DFT results

formula; symmetry; functional; volume [Å³ per atom]; lab value
rhombohedral Na2BiSbO6; R3; r²SCAN; 13.6; -
rhombohedral ordered Mg0.75Zn0.25O; R-3m; PET-OMat-S (machine-learned potential); 9.8; -
WMoSi4; P-1; MACE-MPA-0 (machine-learned potential); 13.5; -
hexagonal Co2P; -; GGA-PBE; 10.7; Co2P (Pnma): volume 10.92 Å³/atom (diffraction)
chalcopyrite MgSiAs2; I-42d; DFT-LDA; 22.9; -
monoclinic HfZr2SnSe8; C2/m; PBE+D3(BJ); 24.7; -
CaMgHfGe2; Cmmm; GGA-PBEsol; 20.2; -
LiNbO3-type MgSiO3; -; PET-OMat-S (machine-learned potential); 8.6; MgSiO3 (Pbca): volume 10.42 Å³/atom (diffraction)